Within rev-vdW-DF2, the copper chromium selenide Cu2CrSe4 (I-42m) (+2% uniaxial deformation along [001], cell otherwise fixed) is found to have a strain energy Es of 0.690 meV/atom and a tension-positive uniaxial stress of 0.602 GPa.

Within optB86b-vdW, the iron aluminum boride FeAl2B2 (P4/mbm) is found to have a V/N of 9.6 Å³ per atom.

TaW7 (Cmmm) was studied in GFN1-xTB (tight binding), where its V/N equals 16.6 Å³ per atom.

the W-Co-Pt-Ni compound W2Co3PtNi2 (Pmm2) (uniaxial [001] strain of -1.5%) was studied in hybrid DFT (HSE06), where its V/N equals 11.9 Å³ per atom.

Within DFT-PBEsol, the Eu-Mg-Zn-Al compound Eu2MgZnAl6 (C222) (ε_biax = +1.5% in the (100) plane) is found to have a maximum first-shell Zn–neighbour separation r_max of 2.606 Å and a lattice strain perpendicular to the (100) planes of -0.750 %.

Within MACE-MPA-0 (machine-learned potential), the Mn-Pt compound Mn3Pt (P-4m2) (ε_biax = +1.5% in the (100) plane) (remark: doubtful) is found to have a strain energy Es of 3.165 meV/atom and an average in-plane stress (tensile positive) of 2.351 GPa.

Within PET-OMat-S (machine-learned potential), V2Ta4C3N3 (P3m1) is found to have a V/N of 10.5 Å³ per atom.

Ba5B3O9F (Cm) was studied in hybrid DFT (HSE06), where its calculated Eg^dir equals 5.326 eV. Experimentally, Ba5B3O9F (orthorhombic, Sr5(BO3)3F type, Pnma) has an optical gap of 5.42 eV (single crystal, 80 K, optical absorption).